Calculated properties

PET-MAD-S 1.6 (machine-learned potential) gives baddeleyite-type TiO2 (P21/c) a volume of 9.8 Å³ per atom. When TiO2 (P21/c) is measured, the volume is 8.68 Å³/atom (diffraction).
DFT-PBEsol gives In2Ga2P3As (Pmm2) (+2% uniaxial strain along [100]) a longest distance from Ga to its first shell of neighbours of 2.468 Å and a mean transverse strain of -0.509 %.
rev-vdW-DF2 gives CuCoZr4 (#97) (at the lattice parameters of Zr4CoAu) a calculated band gap of 0.00 eV.
DFT-PBE predicts that orthorhombic TiLa2O5 (-1% uniaxial deformation along [100]) has an electron effective mass of 2.27 electron masses.
DFT (LDA) gives Ti3Ni3GeSi2 (P-62m) (at 12 GPa) a density of states within about 0.2 eV of the Fermi level of 0.585 states/eV per atom.
DFT-PBEsol gives Bi3Se4Br (#12) a volume of 28.0 Å³ per atom.
DFT (LDA) predicts that ordered CuGa0.5Al0.5Se2 (#82) has a calculated smallest direct gap of 0.639 eV.
Stillinger-Weber (force field) predicts that Zn6SeTe5 (P3m1) (+2% uniaxial strain along [1-100]) has a volume of 27.6 Å³ per atom.
r2SCAN+rVV10 gives ZnO (#131) (remark: doubtful) a density of states within about 0.2 eV of the Fermi level of 0.024 states/eV per atom.
DFT-r2SCAN predicts that Si2GeO6 (#5) (under biaxial strain of +1.6% in the (001) plane) has a volume of 13.3 Å³ per atom.
revPBE gives ordered Sc0.5In0.5N (#166) (+4.5% uniaxial deformation along [1-100]) a calculated smallest direct gap of 1.991 eV.
DFT-PBE gives TiGeO4 (#65) a volume of 10.2 Å³ per atom.
DFT-PBE gives MgCaF2I2 (#166) (at the lattice parameters of CaCdF2I2) a calculated band gap of 3.09 eV.
DFT (LDA) predicts that chalcopyrite MgSiP2 (I-42d) has a calculated band gap of 1.29 eV. In the lab, it shows a band gap of 2.34 eV (chalcopyrite, UV-vis-NIR transmittance).
DFT-PBEsol gives ordered Sn0.125Si0.875C (#6) a formation energy of -0.08 eV per atom.
DFT-PBEsol gives InAgLi2 (#225) a density of 5.981 g/cm³, a mean distance to the nearest neighbour of 2.773 Å, a lattice constant a of 6.405 Å and a mean distance from the In site to its 8 nearest neighbours of 2.773 Å.